Calculated properties

Within TASK, Mg$_7$MnO$_8$ (P4/mmm, No. 123) (+1% strain applied along the [110] axis) is found to have a maximum local spin moment of 4.579 Bohr magnetons and a median energy of optical excitations of 13.84 eV. nickel orthogermanate (Fd$\bar{3}$m, No. 227) was studied in vdW-DF2, where its maximum local spin moment equals 1.568 Bohr magnetons. Measurements on Ni2GeO4 (Fd-3m) find an ordered moment of 2.2 μB (spinel, for Ni, neutron diffraction). Li$_2$MnGeSe$_4$ (I$\bar{4}$2m, No. 121) (++− spin pattern) was studied in HSE06, where its maximum local spin moment equals 4.410 Bohr magnetons and its energy relative to the ferromagnetically initialized state equals -4.396 meV per Mn atom. CrBi$_4$Te$_7$ (C2/m, No. 12) ((010) in-plane biaxial strain of +0.8%) was studied in HSE06, where its maximum local spin moment equals 3.773 Bohr magnetons. Ba$_2$RuFeO$_6$ (Fm$\bar{3}$m, No. 225) (+0.75% strain applied along the [111] axis) was studied in HSE06, where its maximum local spin moment equals 4.171 Bohr magnetons. Within GGA-PBEsol, ErOF (Cmme) is found to have a maximum local spin moment of 2.858 Bohr magnetons. Heusler Co$_2$FeSi (+5.4% shear deformation between [001] and [110]) was studied in PBEsol+SOC, where its maximum local spin moment equals 2.665 Bohr magnetons and its maximum absolute m$_{orb}$ over all atomic sites equals 0.066 Bohr magnetons. Measurements on unstrained Co2FeSi (L2_1 full Heusler, Fm-3m) find an ordered moment of 2.6 μB (for Fe, 300 K, XMCD at L2). LiFeI$_4$ (P2/m, No. 10) (magnetic moments reversed on every other (100) plane) was studied in rev-vdW-DF2 (remark: doubtful: a label or description may not fit the structure that was computed), where its maximum local spin moment equals 3.415 Bohr magnetons and its energy relative to the ferromagnetically initialized state equals -19.75 meV per Fe atom. OsSe$_2$Br$_{12}$ (C2/m, No. 12) was studied in HSE06, where its maximum local spin moment equals 1.436 Bohr magnetons. copper iron disulfide (I$\bar{4}$, No. 82) (+4.5% strain applied along the [001] axis) was studied in r²SCAN, where its maximum local spin moment equals 3.271 Bohr magnetons. When unstrained CuFeS2 (chalcopyrite, tetragonal, I-42d) is measured, the ordered moment is 3.85 μB (for Fe, powder neutron diffraction). Within AK13, MgCrF5 (C2/c) is found to have a maximum local spin moment of 2.910 Bohr magnetons. NaAgCo2O3 (C2/c) was studied in r²SCAN, where its maximum local spin moment equals 2.500 Bohr magnetons. LaMn$_2$SiN (Cmcm, No. 63) (uniaxial [100] strain of +1.5%, laterally clamped) was studied in HSE06, where its maximum local spin moment equals 3.935 Bohr magnetons. Within LDA, Fe$_2$Ga$_2$S$_5$ (P$\bar{3}$m1, No. 164) (remark: not the ground state) is found to have a maximum local spin moment of 0.000 Bohr magnetons, a N(E) within ~0.2 eV of E$_F$ of 0.905 states/eV per atom and a spin polarization P close to the Fermi level of -64.26 %. trigonal iron thiogallate (magnetic moments reversed on every other (0001) plane) was studied in LDA, where its maximum local spin moment equals 3.038 Bohr magnetons. RbCeS2 (R-3m) was studied in B3PW91, where its maximum local spin moment equals 0.982 Bohr magnetons.